Calculated properties

r²SCAN run on NbSrKO4 in P4/nmm finished: calculated electronic band gap = 1.90 eV
r2SCAN+rVV10 run on HgNa2Se2 in Ibam finished: calculated electronic band gap = 1.19 eV
HSE run on magnesium metaborate (MgB2O4) in Pbcn finished: calculated electronic band gap = 6.99 eV
r2SCAN+rVV10 run on elpasolite Cs2NaLaCl6 in Fm-3m finished: calculated electronic band gap = 5.39 eV
HSE run on AuCuSe4 in P21/m finished: calculated electronic band gap = 0.48 eV; vs experiment: optical gap 0.52 eV (roughly, at room temperature, by diffuse reflectance)
r²SCAN run on Ga2ZnMg2 in P4/mbm finished: calculated electronic band gap = 0.00 eV
HSE run on CsAlTiO4 in I-4 finished: calculated electronic band gap = 6.07 eV
an optimally tuned hybrid with spin-orbit coupling run on aluminum oxybromide (AlOBr) in Pmmn finished: calculated electronic band gap = 7.30 eV
HSE run on pyrite-type MgTe2 in Pa-3 finished: calculated electronic band gap = 1.82 eV
DD-RSH-CAM with spin-orbit coupling run on Pb2IF3 in P4/nmm finished: calculated electronic band gap = 3.57 eV
DD-r2SCANH with spin-orbit coupling run on BaNbO2N in P4mm finished: calculated electronic band gap = 3.22 eV; vs experiment: BaNbO2N (perovskite, Pm-3m): band gap 1.7 eV
HSE run on PtSrP2 in Cmcm finished: calculated electronic band gap = 0.12 eV
r2SCAN+rVV10 run on BaSn3Sb2 in P-3m1 finished: calculated electronic band gap = 0.00 eV
r²SCAN run on V2BeO6 in C2 finished: calculated electronic band gap = 2.77 eV
HSE run on Na3N6F in P-3m1 finished: calculated electronic band gap = 5.50 eV
r2SCAN+rVV10 run on ZnSr2O2Cl2 in I4/mmm finished: calculated electronic band gap = 2.37 eV; vs experiment: band gap 3.66 eV (powder, 295 K, diffuse reflectance)
HSE run on IrBa2H5 in Pmn21 finished: calculated electronic band gap = 1.28 eV
DD-r2SCANH with spin-orbit coupling run on KLiZnTe2 in I-4m2 finished: calculated electronic band gap = 2.71 eV
r2SCAN+rVV10 run on KSn4P3O12 in F-43c finished: calculated electronic band gap = 4.11 eV
DD-r2SCANH with spin-orbit coupling run on LuRbO2 in R-3m finished: calculated electronic band gap = 6.30 eV
DD-r2SCANH with spin-orbit coupling run on MgSrSbH in P3m1 finished: calculated electronic band gap = 2.40 eV
HSE run on Si(NH2)F3 in C2221 finished: calculated electronic band gap = 8.91 eV
G0W0 with spin-orbit coupling run on VTaO5 in Cc finished: calculated electronic band gap = 4.07 eV
HSE run on AlLuF6 in P21/c finished: calculated electronic band gap = 9.72 eV